First-principles data

formula  space group  case  method  remark  result  experimental value
GeSi₃O₈  C2, No. 5  -0.8% uniaxial strain along [100]  GGA-PBEsol  -  volume per atom 14.4 Å^3/atom  -
PtTiSTe₃  -  2D sheet, +1.5% biaxial strain in its plane  GGA-PBEsol  -  strain energy per atom 3.115 meV atom⁻¹; mean in-plane stress (σxx + σyy)/2 (negative in compression) 0.938 N/m  -
Au₃K₂  Immm, No. 71  +3.6% biaxial strain in the (001) plane  r²SCAN  doubtful  distance from K to its farthest first-shell neighbor 3.979 Å  -
GeCdZn₄O₆  Cm, No. 8  -  GGA-PBE  -  electron effective mass 0.79 m0  -
Cd₆SSe₅  P3m1, No. 156  -  GGA-PBEsol  -  formation energy from the elements -0.56 eV/atom  -
Ge₂SiN₄  Cc, No. 9  -4.5% biaxial strain in the (010) plane, other dimensions held  SevenNet-0 (machine-learned potential)  -  strain energy per atom 71.43 meV atom⁻¹; direction-averaged in-plane stress σip (positive for tension) -24.85 GPa  -
spinel Ni₂MgO₄  -  -  WC  -  near-Fermi-level density of states (DOS, window half-width ≈ 0.4 eV) 0.528 states/eV per atom; spin polarisation near the Fermi level 92.09 %; largest atomic spin magnetic moment 0.792 Bohr magnetons  -
InSc₄N₅  I4/m, No. 87  -  GGA-PBEsol  -  theoretical direct band gap 1.468 eV  -
TiSiC₂  P3m1, No. 156  -  GGA-PBE  -  volume per atom 12.0 Å^3/atom  -
cubic GeTe  Fm-3m  -  r²SCAN  -  volume per atom 26.6 Å^3/atom  volume = 27.16 Å³/atom (diffraction)
NbKO₃  P4mm, No. 99  -  HSE06@PBE  -  theoretical direct band gap 4.293 eV  -
ZnMgSe₂  R3m, No. 160  +3% uniaxial strain along [0001]  HSE06@PBE  -  theoretical direct band gap 2.522 eV  -
NbZr₃C₄  R-3m, No. 166  -2% biaxial strain in the (0001) plane  SevenNet-0 (machine-learned potential)  -  strain energy per atom 13.93 meV atom⁻¹; direction-averaged in-plane stress σip (positive for tension) -8.918 GPa  -
PdPtCo₆  P4/mmm, No. 123  -  EAM (force field)  -  bulk modulus 186 GPa  -
CdP₂  P2₁/c, No. 14  -  TASK  -  hole effective mass (harmonic mean over directions) 0.370 m0  -
ilmenite-type MgGeO₃  R-3, No. 148  -  GGA-PBE  -  mean electronic dielectric constant ε∞ 3.628; directionally averaged long-wavelength refractive index 1.905; signed birefringence (nε − nω) -0.091  MgGeO3 (phase not stated): refractive index = 1.755 (at 589 nm, middle principal value)